| formula | symmetry | case | functional | volume [Å³/atom] | observed |
|---|---|---|---|---|---|
| Ce2Rh3Si5 | Ibam | - | DFT (PBE) | 17.0 | - |
| RbAgI3 | P21/c | - | r2SCAN meta-GGA | 40.4 | - |
| GdPtGeH | P-6m2 | - | r2SCAN meta-GGA | 15.7 | - |
| SrGe2S5 | C2 | - | r2SCAN meta-GGA | 24.6 | - |
| Sr₂LaGaS₅ | Fmmm | - | r2SCAN meta-GGA | 24.0 | - |
| VCl3 | P-1 | - | r2SCAN+U | 24.7 | VCl3 (R-3): volume = 22.62 Å³/atom (diffraction) |
| Li₄Mn₂As₃ | I4/mmm | - | DFT (PBE) | 17.7 | - |
| Ca₂LuRuO₆ | P2₁/c | - | r2SCAN meta-GGA | 12.4 | - |
| Ba₂₅Sr₂₄Zn₂₆ | P2/m | spin polarisation off | r2SCAN meta-GGA | 42.9 | - |
| Cs₅Sr₂Sb₃ | I4/mmm | - | DFT (PBE) | 50.0 | - |
| Na₃AsS₄ | P4̄2₁c | - | r2SCAN meta-GGA | 22.0 | - |
| Cu₅Ni₂O₈ | Immm | - | r2SCAN meta-GGA | 11.8 | - |
| HfAsPS2 | R3m | - | r2SCAN+rVV10 | 23.3 | - |
| Cu₃MnFeS₄ | I4̄2m | - | r2SCAN meta-GGA | 17.4 | - |
| Si₄BC₄S | P3m1 | - | r2SCAN+rVV10 | 11.1 | - |
| CsAuO2 | I-42d | - | r2SCAN meta-GGA | 26.5 | - |